Computed values

K2WO4 [C2/m] was studied in DFT (PBEsol) (remark: without LO-TO splitting), where its highest phonon wavenumber at q = 0 (without LO–TO splitting) equals 925 cm⁻¹. When it is measured, the highest zone-centre phonon is 927 cm⁻¹ (powder, Raman spectroscopy).

Ge3Sb4 [Fd-3m] was studied in PET-OMAD-S (machine-learned potential) (remark: without LO-TO splitting), where its highest phonon wavenumber at q = 0 (without LO–TO splitting) equals 185 cm⁻¹.

Within DFT (PBEsol), BaSrTi2O6 [Cm, no. 8] (-0.5% uniaxial strain along [010]) is found to have an atomic volume of 12 Å³ per atom.

Within PET-OMAD-S (machine-learned potential), a freestanding sheet of AlN is found to have a mean in-plane stiffness (2D Young's modulus) of 104.6 N/m.

Within r2SCAN meta-GGA, ordered HgS0.5Se0.5 [P3m1, no. 156] is found to have a Hill-averaged shear modulus GH of 13.81 GPa, a Young's modulus (Voigt–Reuss–Hill average) of 38.14 GPa, a single-crystal elastic constant C11 of 72.56 GPa, a single-crystal elastic constant C12 of 46.69 GPa, a single-crystal elastic constant C13 of 38.91 GPa and a single-crystal elastic constant C33 of 85.71 GPa.

Cs2SnICl5 [I4mm, no. 107] was studied in GLLB-SC, where its electron band mass equals 0.68 m_e.

Within DFT-LDA, ordered Hf0.5Ti0.5N [C2/m, no. 12] (C2/m order) is found to have a density of states within about 0.4 eV of the Fermi energy of 0.390 states/eV per atom.

Within DFT (PBE), ZrSi2N4 [Pm, no. 6] is found to have a calculated bandgap energy of 2.1 eV.

Within PET-OMat-S (machine-learned potential), CaSnPbCl6 [P312, no. 149] is found to have a bulk modulus K of 28 GPa.

GeSiN2O [Cm] was studied in DFT (PBEsol), where its lowest q = 0 optical phonon frequency ν_opt (minus sign if imaginary) equals 209.4 cm⁻¹, its ⟨ε∞⟩ equals 3.721 and its isotropically averaged refractive index n(λ → ∞) equals 1.929.

Within DFT (PBEsol), KBiO2 [R-3m] (at 7.5 GPa) is found to have an atomic volume of 16 Å³ per atom. Experimentally, KBiO2 (C2/c) at ambient pressure has a volume of 18.92 Å³/atom (diffraction).

CoNi7Al8 [Pmmm, no. 47] (-0.5% biaxial strain in the (001) plane) was studied in DFT (PBE), where its magnetization M equals 0.0 μ_B/atom.

Within GW (G0W0 from PBE), HfZrO4 [P-4m2] (+3% uniaxial strain along [110]) is found to have a calculated minimum vertical band gap of 5.619 eV.

ScAl2B3N6 [P-6m2, no. 187] was studied in r2SCAN meta-GGA (remark: doubtful: it includes the strain energy of another functional's geometry), where its E_f equals -0.2 eV/atom.

Within vdW-DF-C09, 2H-NbSe2 is found to have a bulk modulus K of 49 GPa. In experiments on it, the bulk modulus is 41 GPa.

Within DFT (PBE), Sc3LaC [Pm-3m, no. 221] is found to have a density of states within about 0.2 eV of the Fermi energy of 1.282 states/eV per atom.

NbO2 [I4_1/amd, no. 141] (+1.5% biaxial strain in the (001) plane) was studied in DFT (PBE), where its density of states within about 0.2 eV of the Fermi energy equals 0.293 states/eV per atom, its ΔE vs. the undeformed cell equals 10.73 meV per atom and its mean in-plane stress (negative in compression) equals 9.009 GPa.

NiCu [P-6m2, no. 187] (-1% biaxial strain in the (0001) plane) was studied in PET-OMat-S (machine-learned potential), where its atomic volume equals 11 Å³ per atom.

SnTe [P6_3/mmc, no. 194] was studied in HSE06@PBE, where its calculated bandgap energy equals 0.7 eV. In experiments on SnTe (NaCl type, Fm-3m), the band gap is 0.18 eV (300 K).

GaP [R-3m] (-0.75% biaxial strain in the (0001) plane) was studied in DFT (PBEsol), where its atomic volume equals 20 Å³ per atom. When unstrained GaP (F-43m) is measured, the volume is 20.24 Å³/atom (diffraction).

Ti2ZrSnO8 [I-4, no. 82] was studied in DFT (PBEsol), where its calculated bandgap energy equals 2.3 eV.

Within r2SCAN meta-GGA, NbAg [Pmma, no. 51] is found to have an atomic volume of 17 Å³ per atom.

Bi3Se2S [P-3m1, no. 164] was studied in DFT (PBEsol) (remark: doubtful), where its density of states within about 0.2 eV of the Fermi energy equals 0.476 states/eV per atom.

TaZr3C4 [P-6m2, no. 187] was studied in MACE-MPA-0 (machine-learned potential), where its bulk modulus K equals 193 GPa.